Calculated properties

PBEsol predicts that In$_{3}$AlN$_{4}$ (space group P3m1) (keeping the Ga$_{3}$AlN$_{4}$ lattice) (remark: without LO-TO splitting) has a top optical phonon of 981 cm-1. vdW-DF-C09 predicts that WOS (space group Cmmm) has a volume of 14.2 Å³/atom. PBEsol predicts that CoNi$_{2}$Si$_{6}$ (space group Immm) (-0.5% (001) biaxial strain) has a longest distance from Si to its first shell of neighbours of 2.327 Å and a strain normal to the (001) plane of 0.370 %. MEAM (force field) gives Cu3Au-type PdCu$_{3}$ (-2% (001) biaxial strain) an energy relative to the unstrained cell of 4.479 meV/atom and a mean in-plane stress, positive in tension of -3.116 GPa. GFN1-xTB (tight binding) predicts that InGa$_{2}$AlP$_{4}$ (space group Pm) has a volume of 22.9 Å³/atom. PBEsol gives SrC2N2S2 (space group C2/c) (-1.6% uniaxial strain along [010]) a calculated smallest direct gap of 3.713 eV. rev-vdW-DF2 gives SiCO$_{4}$ (space group Cmmm) a mean electron mass of 0.44 m_e. PBEsol gives Cr2MnSb3 (space group P-3m1) (+1% biaxial strain in the (0001) plane) a lattice constant a of 4.004 Å, a lattice constant c of 16.71 Å, a density of 7.503 g/cm³, a mean distance to the nearest neighbour of 2.695 Å, a shortest distance from Sb to its first shell of neighbours of 2.685 Å and a longest distance from Sb to its first shell of neighbours of 2.714 Å. r2SCAN+D3(BJ) predicts that Sn$_{4}$Se$_{5}$S$_{3}$ (space group Cm) (uniaxial strain ε = -0.5% along [100]) has a mean electron mass of 0.35 m_e. PBE predicts that CaAgAs (space group P-62m) (+1.6% biaxial strain in the (0001) plane) has an energy relative to the unstrained cell of 3.756 meV/atom and a mean in-plane stress, positive in tension of 1.722 GPa. PBE gives MgHgPbSe$_{3}$ (space group P-6) a density of states within about 0.2 eV of the Fermi level of 0.562 states/eV per atom. PBE gives GeSn$_{5}$C$_{2}$ (space group R3m) a density of states within about 0.2 eV of the Fermi level of 0.324 states/eV per atom. Experiment gives MoN (P63mc) a volume of 10.01 Å³/atom (diffraction). SevenNet-0 (machine-learned potential) predicts that MoN (space group P6$_{3}$/mmc) has a volume of 10.2 Å³/atom. In experiments on Si0.5Ge0.5 (diamond-type random alloy, Fd-3m), the highest zone-centre phonon is 490 cm⁻¹ (film, 300 K, Raman scattering). MACE-MPA-0 (machine-learned potential) predicts that SiGe (space group P3m1) (at 4 GPa) (remark: without LO-TO splitting) has a top optical phonon of 435 cm-1. In experiments on BN (hexagonal layered, P63/mmc), the smallest direct gap is 6.36 eV (film, 300 K, photocurrent excitation spectroscopy). GW (G₀W₀@LDA) predicts that h-BN (space group P63/mmc) (at 3 GPa) has a calculated smallest direct gap of 4.567 eV. GFN1-xTB (tight binding) gives SiSn (space group Pmma) (-0.8% (001) biaxial strain) an energy relative to the unstrained cell of 0.955 meV/atom and a mean in-plane stress, positive in tension of -0.695 GPa. Measurements on CdSe (P63mc) find a volume of 28.05 Å³/atom (diffraction). r2SCAN gives wurtzite CdSe a volume of 28.9 Å³/atom. MACE-MPA-0 (machine-learned potential) gives WHf5Cr2N8 (space group Cm) (remark: not the ground state; doubtful) a lowest optical phonon at the zone centre (negative if imaginary) of 64.13 cm⁻¹. LDA gives YGaN$_{2}$ (space group I4$_{1}$/amd) a mean electron mass of 0.41 m_e. PBEsol gives TaSbO5 (space group I4mm) (at 2.5 GPa) a volume of 18.0 Å³/atom. PBEsol predicts that Ru2Ge (space group P63/mmc) (at 4.5 GPa) has a net moment of 0.21 μB/atom. PBE gives K2NaMnAs2 (space group Ibam) a volume of 28.3 Å³/atom. PBE predicts that WMoO$_{6}$ (space group Pmm2) has an energy of formation of -2.05 eV/atom. r2SCAN gives BiPb$_{2}$NbO$_{6}$ (space group Pmm2) a density of 7.958 g/cm³, a mean distance to the nearest neighbour of 2.083 Å, a lattice constant a of 3.924 Å, a lattice constant b of 7.958 Å, a lattice constant c of 5.427 Å and a mean distance from the Bi site to its 6 nearest neighbours of 2.432 Å. PBE gives BaCaVO$_{4}$ (space group I4mm) a density of states within about 0.2 eV of the Fermi level of 0.362 states/eV per atom, a spin polarisation near the Fermi level of 85.14 % and a largest spin moment on one atom of 0.780 μB. PBE predicts that TiTaO$_{4}$ (space group Cmmm) (uniaxially strained by -3% along [010], zero transverse strain) has a net moment of 0.12 μB/atom. Experimentally, Ni (Fm-3m) has a volume of 10.94 Å³/atom (diffraction). PBE gives hexagonal close-packed Ni a volume of 10.9 Å³/atom. PBEsol predicts that LaYV2O6 (space group Pmn21) (+3% shear strain between [001] and [100]) has a net moment of 0.40 μB/atom. rev-vdW-DF2 gives Se5S (space group P1) (-1% uniaxial strain along [001]) a volume of 24.8 Å³/atom. PBEsol gives fluorite-type NiSi$_{2}$ (P = 4.5 GPa) a density of states within about 0.2 eV of the Fermi level of 0.290 states/eV per atom and a mean Fermi velocity of 6.453 10⁵ m/s. GFN1-xTB (tight binding) predicts that Cu$_{2}$ClBr (space group P3m1) (+1.6% (0001) biaxial strain) has a hole mass (harmonic mean over directions) of 3.524 m_e, an energy relative to the unstrained cell of 2.563 meV/atom and a mean in-plane stress, positive in tension of 1.133 GPa. PBEsol gives PtH$_{4}$ (space group I4$_{1}$md) ((001) biaxial strain, ε$_{∥}$ = +2%, ε$_{⊥}$ = 0) (remark: without LO-TO splitting) a top optical phonon of 2289 cm-1.